Simulation summary

PBEsol gives RuCuAl2 in P4/mmm a Θ$_D$ (elastic) of 510.1 K.
PET-OMat-S (machine-learned potential) gives intermetallic NiCu$_2$Al in F$\bar{4}$3m, #216 a mean atomic volume of 12.0 Å³ per atom.
rev-vdW-DF2 predicts that NaCl-type LaTe has a mean atomic volume of 34.1 Å³ per atom. As measured, it has a volume of 33.32 Å³/atom (diffraction).
r²SCAN predicts that c-BN has an effective mass of electrons of 0.37 mₑ.
r²SCAN predicts that alpha-KHF$_2$ in I4/mcm, #140 has a theoretical VBM–CBM gap of 7.96 eV.
PET-OMat-S (machine-learned potential) predicts that the aluminum gallium phosphide AlGaP$_2$ in P$\bar{4}$m2, #115 has an average lattice thermal conductivity at 300 K of 42.81 W/(m K), a κ$_L$ perpendicular to c at 300 K of 47.02 W/(m K), a lattice thermal conductivity in the c direction at 300 K of 34.41 W/(m K) and a Tr(κ$_L$)/3 at 300 K with zero isotopic mass variance of 43.97 W/(m K).
optB88-vdW gives intermetallic MoTaW$_2$ in P4mm, #99 (in the TiTaW$_2$ lattice) a density of states N(E) averaged over approximately E$_F$ ± 0.2 eV of 0.451 states/eV per atom and an average v$_F$ of 7.199 10⁵ m/s.
PET-OMAD-S (machine-learned potential) predicts that intermetallic WTaAl$_2$ in P4/mmm, #123 (in the TiTaAl$_2$ lattice) (remark: without LO-TO splitting) has a highest phonon wavenumber at q = 0 (without LO–TO splitting) of 323 cm^-1.
PBEsol gives HAlO$_2$ in Pmn2$_1$, #31 ((001)-plane biaxial strain: +3%, cell clamped out of plane) an effective mass of electrons of 0.38 mₑ.
Stillinger-Weber (force field) gives the zinc cadmium selenide ZnCd$_3$Se$_4$ in P$\bar{4}$3m, #215 a mean atomic volume of 26.4 Å³ per atom.
HSE06 predicts that the sodium magnesium arsenide NaMgAs in P4/nmm, #129 has a theoretical VBM–CBM gap of 1.78 eV.
r²SCAN gives the magnesium silicide Mg$_2$Si in Fm$\bar{3}$m, #225 (-0.5% biaxial strain parallel to (110)) a mean atomic volume of 20.9 Å³ per atom. Measurements on unstrained Mg2Si (Fm-3m) find a volume of 21.22 Å³/atom (diffraction).
HSE06@PBE gives HgAl2Se4 in I-4 (on the lattice of HgAl2S4) a theoretical minimum direct energy gap of 2.594 eV.
PBEsol gives CdIn2 in Fm-3m a lowest Γ-point phonon frequency excluding acoustic modes (imaginary reported as negative) of 89.11 cm^-1.
r²SCAN gives CV2 in P-3m1 a basal-plane resistivity scaling figure of merit (ρ$_{0λ}$) of 23.30 10⁻¹⁶ Ω m² and a ρλ product along [001] of 20.09 10⁻¹⁶ Ω m².
r²SCAN gives the potassium lanthanum sulfide KLaS$_2$ in R$\bar{3}$m, #166 a theoretical VBM–CBM gap of 3.00 eV. Experimentally, KLaS2 (R-3m) has an optical gap of 3.82 eV (at room temperature, from the photoluminescence excitation spectrum, on a lightly Eu-doped single crystal).